First-principles data

rhombohedral ordered Sb2S0.5Se0.5Te2 (R3m, rhombohedral), neutral tellurium vacancy (site 3 of 4), 40-atom cell, chemical potentials of the pure elements / r2SCAN+D3(BJ) / formation energy 1.74 eV
monoclinic Cu2S3Si (Cc, monoclinic), chromium substituting for copper (site 1 of 2), x_Cr = 25% / HSE06 / calculated widest band gap in the vicinity of the Fermi level 1.402 eV / calculated gap between the highest occupied and lowest unoccupied levels 1.402 eV / total spin moment ms of the cell 5 Bohr magnetons / maximum atom-resolved spin moment 4.006 Bohr magnetons; vs lab value: undoped Cu2S3Si (Cc): band gap 2.56 eV (powder)
triclinic C5Ge3Si4Sn4 (P1, triclinic), iron substituting for silicon (site 2 of 4), on 1 of 8 sublattice sites / v2-sregTM / N(E) within ~0.4 eV of EF 0.153 states/eV per atom / spin polarisation of the electronic states near the Fermi level -12.19 % / maximum atom-resolved spin moment 1.959 Bohr magnetons
BaIrO5 (P-1) / r2SCAN+D3(BJ) / E_form -1.32 eV per atom
Rb2AgRhCl6 (Fm-3m), (110) surface, 10.5 Å film / r2SCAN / IP 6.22 eV
monoclinic ordered Hf0.5Ti0.5Ni (P21/m, monoclinic) / HISS / calculated band gap 0.00 eV
rhombohedral Ag4Al2Mg(0001) slab (R-3m, rhombohedral), 20.8 Å thick film / PBEsol / N(E) within ~0.2 eV of EF 0.271 states/eV per atom
tetragonal CaGePtSi2(100) slab (I4mm, tetragonal), 10.7 Å thick film / r2SCAN / surface energy γ 0.91 J/m2
Ni2CuAl3 (P4/mmm) / SevenNet-l3i5 (machine-learned potential) / E_form -0.54 eV per atom
rhombohedral Ni8Ta5 (R-3m, rhombohedral) / PBEsol / compression modulus 234 GPa
Cr2O3, (010) film, about 8 Å thick, with Al for the outermost Cr / PBEsol / CBM depth below vacuum 4.14 eV
trigonal InS3Si (P-31m, trigonal) / HSE12s / calculated band gap 2.36 eV
tetragonal In5NiPd4(110) slab (P4/mmm, tetragonal), 6.8 Å thick film / PBEsol / workfunction 4.51 eV
monoclinic Ba3Ge2Zn4 (C2/m, monoclinic), neutral germanium vacancy, 27-atom cell, chemical potentials of the pure elements / PET-OMAD-S (machine-learned potential) / formation energy 1.67 eV
monoclinic CdHgS3Zn(100) slab (P21, monoclinic), 6.0 Å thick film / LDA (remark: doubtful: it includes the strain energy of another functional's geometry) / surface energy γ 0.47 J/m2
orthorhombic KLiO(001) slab (Cmce, orthorhombic), 12.8 Å thick film / HSE06 / average nearest-neighbor distance 2.079 Å / height difference between the highest and lowest nuclei in the film 11.36 Å / shortest interatomic distance 1.703 Å